N2H9InP2O8 (Fdd2): calculated and measured properties

Volume
- calculated, DFT (r2SCAN): 8.94 Å³/atom
- expt.: 8.87 Å³/atom (295 K, diffraction)